Computed values

When CsScS2 [P-3m1, trigonal] is calculated with PET-OMat-S+D3(BJ) (machine-learned potential), the polycrystalline shear modulus in the Voigt-Reuss-Hill approximation is 28.32 GPa, the Young's modulus (Voigt–Reuss–Hill average) is 71.23 GPa, the elastic modulus C11 is 86.25 GPa, the elastic modulus C12 is 28.30 GPa, the elastic modulus C13 is 23.14 GPa and the elastic modulus C33 is 123.2 GPa. When Y4Ti4Ga3Ge [I4mm, tetragonal] is calculated with DFT (PBEsol), the density of electronic states g(E) within roughly 0.4 eV on either side of the Fermi level is 1.253 states/eV per atom, the spin polarization around the Fermi energy is -0.39 % and the largest atomic spin magnetic moment is 0.059 μB. When Rb2TeO2F4 [I4/m, tetragonal] (under uniaxial strain of -0.8% in the [001] direction) is calculated with DFT (PBEsol), the computed lowest direct bandgap is 3.303 eV. When low quartz (SiO2) (under 4 GPa) is calculated with DFT (PBEsol) (remark: without LO-TO splitting), the highest Γ-point phonon frequency is 1126 cm⁻¹. Experiment gives SiO2 (P3221) at ambient pressure a highest zone-centre phonon of 1157 cm⁻¹ (1.5 K, infrared reflectivity fit). When Sc2NS [P63/mmc] is calculated with LAK, the density of electronic states g(E) within roughly 0.2 eV on either side of the Fermi level is 0.394 states/eV per atom. We ran SevenNet-l3i5 (machine-learned potential) on HfPt4 [I4/m, tetragonal] and found that its polycrystalline shear modulus in the Voigt-Reuss-Hill approximation is 66.97 GPa, its Young's modulus (Voigt–Reuss–Hill average) is 182.1 GPa, its elastic modulus C11 is 289.7 GPa, its elastic modulus C12 is 169.8 GPa, its elastic modulus C13 is 185.9 GPa and its elastic modulus C33 is 280.0 GPa. When HfSeTe [P3m1, trigonal] (under uniaxial strain of +2.4% in the [11-20] direction) is calculated with rVV10, the density of electronic states g(E) within roughly 0.2 eV on either side of the Fermi level is 0.228 states/eV per atom, the ΔE vs. the undeformed cell is 3.460 meV per atom and the σ_uniaxial (tensile > 0) is 1.702 GPa. When ordered CuScSe0.5S0.5Te [C2, monoclinic] (same cell size and shape as Cu2Ga2SeSTe2) is calculated with r2SCAN meta-GGA, the lowest optical-branch frequency at the BZ center (negative for an imaginary mode) is 23.13 cm⁻¹. We ran DFT (PBEsol) on Ga4AlN2P3 [R3m, rhombohedral] and found that its lowest optical-branch frequency at the BZ center (negative for an imaginary mode) is 59.39 cm⁻¹. When HfGe2 [P6_222, hexagonal] (same cell size and shape as TaGe2) is calculated with DFT (PBEsol) (remark: without LO-TO splitting), the highest Γ-point phonon frequency is 261 cm⁻¹. We ran LDA+SOC on Pd3Rh [Pm-3m, cubic] and found that its computed band-gap energy is 0.0 eV. When GaBAs2 [R3m, rhombohedral] is calculated with DFT (PBEsol), the volume per atom is 18 Å³/atom. When LaTeCl [P4/nmm, tetragonal] is calculated with PET-OMAD-S (machine-learned potential), the lowest optical-branch frequency at the BZ center (negative for an imaginary mode) is 43.16 cm⁻¹, the average κ_L at 300 K is 1.065 W/m·K, the phonon thermal conductivity perpendicular to the c-axis at 300 K is 1.187 W/m·K, the phonon thermal conductivity along the c-axis at 300 K is 0.821 W/m·K and the mean phonon thermal conductivity κ_ph at 300 K, excluding phonon-isotope scattering is 1.069 W/m·K. We ran evGW0@r2SCAN on Ca2AuN [R3m, rhombohedral] and found that its computed lowest direct bandgap is 0.981 eV. When YPd2Al3 [P6/mmm] (-1.5% biaxial strain in the (10-10) plane) is calculated with r2SCAN meta-GGA (remark: without LO-TO splitting), the highest Γ-point phonon frequency is 467 cm⁻¹. We ran DFT (PBEsol) on BaMgPF [P4/nmm, tetragonal] and found that its enthalpy of formation is -2.1 eV atom⁻¹. When BeSnSb2 [I-42d, tetragonal] is calculated with r2SCAN meta-GGA, the polycrystalline shear modulus in the Voigt-Reuss-Hill approximation is 34.43 GPa, the Young's modulus (Voigt–Reuss–Hill average) is 84.59 GPa, the elastic modulus C11 is 85.63 GPa, the elastic modulus C12 is 37.18 GPa and the elastic modulus C13 is 34.20 GPa. We ran DFT (PBEsol) on Li2CdSnS4 [I-42m, tetragonal] ((001) in-plane biaxial strain of +3%) (remark: without LO-TO splitting) and found that its highest Γ-point phonon frequency is 385 cm⁻¹. When K2GeAs2 [Ibam, orthorhombic] is calculated with HSE06 hybrid DFT, the enthalpy of formation is -0.5 eV atom⁻¹. We ran HSE06 hybrid DFT on D03 Fe3Ga (under 2 GPa) and found that its net magnetization is 2.2 μB per atom. We ran r2SCAN meta-GGA on VB2 [R-3m, rhombohedral] (under uniaxial strain of +1.6% in the [0001] direction) and found that its volume per atom is 8 Å³/atom. In the lab, unstrained VB2 (P6/mmm) shows a volume of 7.82 Å³/atom (diffraction). When Sc2Au3Ag [P4mm, tetragonal] is calculated with HSE06 hybrid DFT, the density of electronic states g(E) within roughly 0.4 eV on either side of the Fermi level is 0.279 states/eV per atom. We ran BEEF-vdW on AgAuSn8 [C222, orthorhombic] ((100) in-plane biaxial strain of -2%) (remark: doubtful: it relaxed to a cell whose proportions differ from the given one's by over 8%) and found that its computed band-gap energy is 0.0 eV. When LaInSe3 [Pnma, orthorhombic] is calculated with DFT (PBEsol), the lowest optical-branch frequency at the BZ center (negative for an imaginary mode) is 38.87 cm⁻¹. We ran PET-OMat-S (machine-learned potential) on Nb2Re3 [C2/m] and found that its lowest optical-branch frequency at the BZ center (negative for an imaginary mode) is 101.2 cm⁻¹. We ran PET-OMat-S (machine-learned potential) on NiCo2Ge2 [P3m1, trigonal] and found that its elastic modulus C44 is 49.16 GPa, its isotropic Poisson ratio (VRH) is 0.339, its longitudinal acoustic velocity (polycrystalline average) is 5.473 km/s, its S-wave velocity of the polycrystalline material is 2.701 km/s and its elastic Debye temperature θ_D is 384.0 K. We ran DFT (PBEsol) on Ba4TeSI2 [P2/m, monoclinic] (remark: without LO-TO splitting) and found that its highest Γ-point phonon frequency is 190 cm⁻¹. When ordered In0.5Ga0.25Al0.25As [Cm, monoclinic] (same cell size and shape as In2GaAlSb4) is calculated with B1WC (remark: doubtful: the k-mesh, or the interpolation on it, may be too coarse), the computed band-gap energy is 0.3 eV. When Ta8In [I4/mmm, tetragonal] is calculated with AM05, the density of electronic states g(E) within roughly 0.2 eV on either side of the Fermi level is 0.984 states/eV per atom. We ran PET-OMat-S (machine-learned potential) on ordered Sc2Hf0.5Zr0.5N2 [C2/m, monoclinic] and found that its volume per atom is 14 Å³/atom. We ran DFT (PBEsol) on AlB2 [P6/mmm, hexagonal] (under uniaxial strain of -1% in the [0001] direction) and found that its volume per atom is 8 Å³/atom. When Ru6Ge2Si [P-6] is calculated with DFT (PBEsol), the density is 10.40 g/cm^3, the avg. NN distance r_NN is 2.403 Å, the a is 6.135 Å, the c is 3.819 Å and the d_avg (Ru site to first-shell neighbours) is 2.669 Å.